First-principles data

VMnRb2O4 [I-4] | r2SCAN meta-GGA | mass density: 4.15 g/cm3 | decomposition energy (negative if stable): 73 meV/atom | cohesive energy: 4.77 eV per atom
InCuF6 [P4_2nm] | HSE06 hybrid DFT | calculated minimum direct band gap: 4.08 eV | mass density: 4.51 g/cm3
diuranium pentoxide [P6_3/mmc] | r2SCAN meta-GGA | mass density: 11.02 g/cm3 | decomposition energy (negative if stable): 108 meV/atom | cohesive energy: 7.01 eV per atom | total DOS at the Fermi energy: 0.34 per eV per atom; vs measured: U2O5 (orthorhombic, Pnma): density 8.351 g/cm³
MoMg2B5 [Amm2], no spin | r2SCAN meta-GGA | bulk modulus B: 157 GPa
ScPt2KO6 [P-31m] | r2SCAN meta-GGA | volume: 16.3 Å³/atom
ZnInON [P3m1] | HSE06 hybrid DFT | calculated minimum direct band gap: 1.08 eV
HgBi2F8 [R-3m] | DFT (PBEsol) | calculated electronic band gap: 3.11 eV
cesium hexafluoroantimonate [P6_3mc] | HSE06 hybrid DFT | volume: 26.3 Å³/atom; vs measured: CsSbF6 (R-3): volume 18.62 Å³/atom (diffraction)
AlNi2NaO6 [C2/m] | r²SCAN+rVV10 | mass density: 4.03 g/cm3 | cohesive energy: 4.91 eV per atom
Mn3RbO6 [Cmcm] | r²SCAN+rVV10 | bulk modulus B: 65 GPa
VRbSe2 [Fddd], no spin | r²SCAN+rVV10 | mass density: 4.15 g/cm3 | cohesive energy: 3.91 eV per atom
Ti2Y2O4Se3 [I4/mmm] | HSE06 hybrid DFT | magnetic moment: 0.00 μ_B/atom
MnZn2PCl3 [Pmm2] | r2SCAN meta-GGA | formation energy per atom: -1.02 eV per atom
CrInCdS4 [Imma] | r2SCAN meta-GGA | mass density: 4.54 g/cm3 | decomposition energy (negative if stable): 24 meV/atom | cohesive energy: 3.57 eV per atom
Cu2Ba3S2F4 [Cmmm] | r2SCAN meta-GGA | formation energy per atom: -2.79 eV per atom
AlCo14Fe8Zr6 [Fm-3m] | r2SCAN meta-GGA | magnetic moment: 1.37 μ_B/atom
LuBiTe3 [R3m] | r²SCAN+D4 | volume: 34.0 Å³/atom
AgMnF3 [R-3c], start: HSE06 | spin-polarised G₀W₀@HSE06 (with PBE+U's spin-orbit coupling added) | G0W0(HSE06) quasiparticle gap including SOC: 4.79 eV | energy separation between spin-up and spin-down conduction band minima from one-shot GW on HSE06 with spin-orbit interaction: 0.00 eV
In2MgTe2I2 [P3m1] | r²SCAN+rVV10 | magnetic moment: 0.00 μ_B/atom
hafnium triiodide [C2/m] | HSE06 hybrid DFT | formation energy per atom: -0.98 eV per atom
Be3ZnKF9 [P-6c2] | r²SCAN0 | calculated minimum direct band gap: 10.06 eV | mass density: 2.83 g/cm3 | decomposition energy (negative if stable): -15 meV/atom
TaAgI6 [C2/c] | r²SCAN+rVV10 | calculated minimum direct band gap: 0.77 eV
Au4K2S3 [Pmmn] | HSE06 hybrid DFT | calculated electronic band gap: 2.36 eV
PdLaP [P-6m2] | r2SCAN meta-GGA | volume: 21.2 Å³/atom
BiSrSe2F [P4/nmm] | HSE06+D3 | calculated minimum direct band gap: 0.91 eV | mass density: 6.55 g/cm3 | decomposition energy (negative if stable): 11 meV/atom
Ni4MgNa3O8 [P2/m] | r2SCAN meta-GGA | calculated minimum direct band gap: 0.66 eV
Sn2FeMnSr2 [P4/nmm] | r2SCAN meta-GGA | mass density: 5.29 g/cm3 | decomposition energy (negative if stable): 146 meV/atom | cohesive energy: 3.39 eV per atom | total DOS at the Fermi energy: 0.03 per eV per atom
VO [Pmmn] | HSE06+D3 | calculated electronic band gap: 3.29 eV
SrB2C2 [P4/mbm] | r2SCAN meta-GGA | formation energy per atom: -0.36 eV per atom
perovskite iron(II) titanate | r²SCAN+U | calculated electronic band gap: 1.50 eV
NbCrF6 [I4/mmm] | PBE+U | formation energy per atom: -3.16 eV per atom
Rb2CsP7 [P4_1] | HSE06 hybrid DFT | formation energy per atom: -0.46 eV per atom